[rVV10] C₆H₂F₄ in P2₁/c, at p = 6 GPa: average volume per atom = 8.8 A^3/atom [experiment: C6H2F4 (P21/c) at ambient pressure: volume = 11.81 Å³/atom (173 K, diffraction)]
[HSE06 hybrid DFT] SrPdIn₃Ga in Cm, uniaxially strained by -1.5% along [010]: calculated VBM–CBM gap = 0.00 eV
[PET-OMAD-S (machine-learned potential)] LaZnGe in P63/mmc: K0 = 72 GPa
[optB88-vdW] SnGe3 in R3m: electronic DOS in a window of about ±0.2 eV centered on the Fermi energy = 0.055 states/eV per atom
[HSE06+D3(BJ)] C₄₆H₄₄N₆Se₂ in P-1 (remark: doubtful: it includes the strain energy of another functional's geometry): E_f = 0.02 eV atom⁻¹
[HISS+SOC] MgCd₂SSe₂ in Imm2: calculated VBM–CBM gap = 2.52 eV
[r2SCAN meta-GGA] ScGa₂N₃ in Amm2, at the lattice parameters of ScAl₂N₃: conduction-band effective mass = 0.20 m_0
[GGA-PBEsol] GaAl₄P₂As₃ in R3m: C13 = 40.20 GPa, C33 = 152.0 GPa, C44 = 37.44 GPa, νH = 0.267, hardness (Vickers, empirical estimate) = 6.447 GPa, polycrystalline P-wave velocity = 6.170 km s⁻¹
[r2SCAN meta-GGA] FeMnO₃ in P2₁/m, at p = 4 GPa: distance from oxygen to the furthest atom in its first coordination sphere = 2.255 Å, volume change = -3.001 %
[HSE06+BSE] Cd₂HfTiO₆ in R3, [0001] axis strained by +3%, remaining dimensions unchanged: n at 589 nm including e–h interaction = 2.314
[HSE12s] B1 NpS, +1.6% biaxial strain parallel to (001) (remark: doubtful: the cells may be in different spin or electronic states, so their differences needn't come from the stated change): average volume per atom = 22.3 A^3/atom
[r2SCAN meta-GGA] YScO3 in Pnma: median of the optical transition energies = 8.865 eV
[GGA-PBEsol] Au₄Ag₂Cd₃ in C2/m, -0.8% biaxial strain parallel to (010): electronic DOS in a window of about ±0.2 eV centered on the Fermi energy = 0.315 states/eV per atom, strain-induced change in total energy = 0.968 meV atom⁻¹, average in-plane normal stress (+ tensile, − compressive) = -1.174 GPa
[DSH] SeO₂ in Pmc2₁, +1% biaxial strain parallel to (010): calculated VBM–CBM gap = 6.41 eV
[EAM (force field)] FePd in Pmma: Voigt–Reuss–Hill shear modulus = 46.27 GPa, Young's modulus E in the Hill approximation = 127.1 GPa, νH = 0.374, polycrystalline P-wave velocity = 4.775 km s⁻¹, polycrystalline transverse sound velocity = 2.144 km s⁻¹, Debye temperature from elastic constants = 303.3 K
[rVV10] C₁₀H₈N₂S in P-1: calculated smallest direct gap = 3.058 eV
[GGA-PBEsol] Hf₃Ta₃Si₄ in Amm2, uniaxially strained by -1% along [100]: average volume per atom = 16.4 A^3/atom
[r2SCAN meta-GGA] AgReO₄ in I4₁cd: ρ = 5.924 g/cm³, mean nearest-neighbour distance = 1.831 Å, cell length a = 13.10 Å, c-axis lattice parameter = 9.357 Å, average Ag-site bond length (4 nearest neighbors) = 2.402 Å [experiment: AgReO4 (I41/a): density = 7.05 g/cm³ (298 K)]
[GGA-PBEsol] Ir₄Ag₃ in I4/mmm: E_f = 0.22 eV atom⁻¹
[r2SCAN meta-GGA] Cs in Im-3m: average volume per atom = 123.3 A^3/atom [experiment: volume = 111.66 Å³/atom (78 K, diffraction)]
[r2SCAN meta-GGA] Ba₂La₂O₅ in P2₁/c: average La-site bond length (4 nearest neighbors) = 2.410 Å
[GGA-PBEsol] Pd₂Co₃Ni₂ in R3m, under biaxial strain of -3% in the (11-20) plane, other dimensions fixed: mean nearest-neighbour distance = 2.409 Å, minimum first-shell distance around Co = 2.352 Å, distance from cobalt to the furthest atom in its first coordination sphere = 2.572 Å
[GGA-PBEsol] MnFe₂PdPt₂ in P4mm, at the lattice parameters of MnFe₂PdNi₂: C13 = 280.9 GPa, C33 = 508.6 GPa, C44 = 204.8 GPa, maximum site-projected spin moment = 2.680 Bohr magnetons, νH = 0.299, polycrystalline P-wave velocity = 5.997 km s⁻¹
[vdW-DF-cx] CuPtPd₄Au₂ in I4/mmm: calculated VBM–CBM gap = 0.00 eV